DFT (PBEsol) gives Fe6In2N (Fm-3m) a density ρ of 9.053 g cm⁻³, an average nearest-neighbor distance ⟨dNN⟩ of 2.095 Å, a unit-cell edge length a of 7.516 Å and a mean distance between the Fe site and its first-shell neighbors of 1.934 Å.
MACE-MPA-0 (machine-learned potential) predicts that GeSeSnTe (R3m) (+1% (10-10) biaxial strain) has a strain energy per atom of 0.737 meV atom⁻¹ and an avg. in-plane stress (+ = tension) of 0.412 GPa.
HSE06+D3 predicts that ScSe3Si (P-31m) has a computed Eg (direct) of 2.012 eV, a GH of 15.03 GPa, a Young's modulus E in the Hill approximation of 37.43 GPa, an elastic stiffness c11 of 101.1 GPa, an elastic stiffness c12 of 22.85 GPa and an elastic stiffness c13 of 4.83 GPa.
RPA@r2SCAN gives AsBa (P-6m2) a formation energy of -1.21 eV per atom.
As measured, unstrained AgGaS2 (chalcopyrite, I-42d) has a band gap of 2.55 eV. GLLB-SC gives AgGaS2 (I-42d) (at the lattice parameters of AgGaSe2) a computed Eg (direct) of 1.864 eV.
r2SCAN meta-GGA gives Ru4PtNi (Cm) (Cm order with 50% unlike pairs) a mean density of states in a window of roughly ±0.4 eV centred on EF of 1.142 states/eV per atom and an energy relative to the Amm2 ordering of 2.281 meV atom⁻¹.
r2SCAN+D3(BJ) predicts that Cu2ZrO3 (P21/m) has a formation energy of -1.92 eV per atom.
HSE06+D3 gives ClNO (Pnma) (at a pressure of 3 GPa) a computed band gap of 2.68 eV.
r2SCAN+rVV10 gives Cl6Mg2Mn (C2/m) (AFM, alternating (010) planes) a volume per atom of 22.0 Å³ per atom.
LC-ωPBE gives BiNa2S2ScSe2 (P2/m) (+1.5% (001) biaxial strain) a computed band gap of 6.63 eV.
r2SCAN meta-GGA gives MgO6SnZn4 (P3) a hole conductivity effective mass (directional harmonic mean) of 4.327 m_e.
GW (G0W0 from HSE06) predicts that Sr3WS6 (C2/m) has a computed Eg (direct) of 1.292 eV and a median optical excitation energy of 2.752 eV.
DFT (PBEsol) gives AuRhTa (I4mm) (-3.6% (001) biaxial strain) a R(589 nm) of 45.96 %, a real part of the complex refractive index at 589 nm of 4.641, an absorption index k at 589 nm of 1.591, a real part of the complex refractive index at 193 nm of 1.737 and an absorption index k at 193 nm of 2.383.
v2-sregTM gives NSr (C2/m) (+6.75% shear deformation between [100] and [010]) a mean density of states in a window of roughly ±0.2 eV centred on EF of 0.514 states/eV per atom.
In experiments on unstrained InS (Pnnm), the volume is 23.29 Å³/atom (diffraction). HSE06 hybrid DFT gives InS (Pnnm) (+1.5% uniaxial strain along [001]) a volume per atom of 25.6 Å³ per atom.
DFT (PBEsol) predicts that Au3AsS4 (Pmn21) has a volume per atom of 23.9 Å³ per atom.
MGGAC predicts that AsHf6Sn2 (P-62m) has a mean density of states in a window of roughly ±0.2 eV centred on EF of 0.332 states/eV per atom.
GAM predicts that AuCu2GaS4 (P1) (remark: doubtful: it includes the strain energy of another functional's geometry) has an energy relative to the I-42m ordering of 3.060 meV atom⁻¹.
PET-OMAD-S (machine-learned potential) gives F3Ga2 (C2/m) (at a pressure of 8 GPa) a volume per atom of 12.5 Å³ per atom.
TM predicts that Ag2CdSe2SiTe2 (Fmm2) (-1% (001) biaxial strain) has a computed Eg (direct) of 0.394 eV.
When unstrained SZn (phase not stated) is measured, the electron mass is 0.28 m_e (at Γ). GLLB-SC gives 4H-SZn (+5.4% shear deformation between [0001] and [1-100]) an average electron effective mass of 0.20 m_e.
mBJ gives AgAlTe2 (I-42d) (+3% biaxial strain in the (100) plane) a hole conductivity effective mass (directional harmonic mean) of 0.405 m_e.
DFT (PBEsol) predicts that Ni2Pd (P-3m1) (+0.75% (0001) biaxial strain) has a mean density of states in a window of roughly ±0.2 eV centred on EF of 1.681 states/eV per atom, a ⟨vF⟩ of 2.527 10⁵ m/s, a spin polarization near EF of -77.60 %, a largest on-site spin moment of 0.740 Bohr magnetons, an orbital moment m_orb of the most strongly magnetic element of 0.067 Bohr magnetons and a strain energy per atom of 1.573 meV atom⁻¹.
rVV10 predicts that C6H5N3OS (P21) (at 6 GPa) has a computed Eg (direct) of 2.352 eV.
DFT-LDA predicts that AlInSe6W (P-31c) has a mean density of states in a window of roughly ±0.4 eV centred on EF of 0.491 states/eV per atom.
As measured, C5H9NO3S (P1) at ambient pressure has a volume of 9.70 Å³/atom (298 K, diffraction). HSE06+D3(BJ) predicts that C5H9NO3S (P1) (at a pressure of 3 GPa) has a volume per atom of 8.0 Å³ per atom.
HSE06 hybrid DFT predicts that NaFeCr2O8 (C2/m) has a formation energy of -1.59 eV per atom.
DFT (PBEsol) gives CoV3 (Pm-3n) ([110] axis strained uniaxially by +1%) a strain energy per atom of 1.053 meV atom⁻¹ and a σ (uniaxial, tension positive) of 2.775 GPa.
HSE06 hybrid DFT predicts that Cd2P4PbSi (I-42m) has a computed Eg (direct) of 0.263 eV.
PET-OMat-S (machine-learned potential) gives HfNiPb (Pnma) a bulk modulus of 76 GPa.
DFT-LDA predicts that AgAlPtRh (F-43m) (at a pressure of 15 GPa) has a computed band gap of 0.00 eV.
optB88-vdW gives Ag4La3Pd4 (Immm) a mean density of states in a window of roughly ±0.4 eV centred on EF of 0.495 states/eV per atom.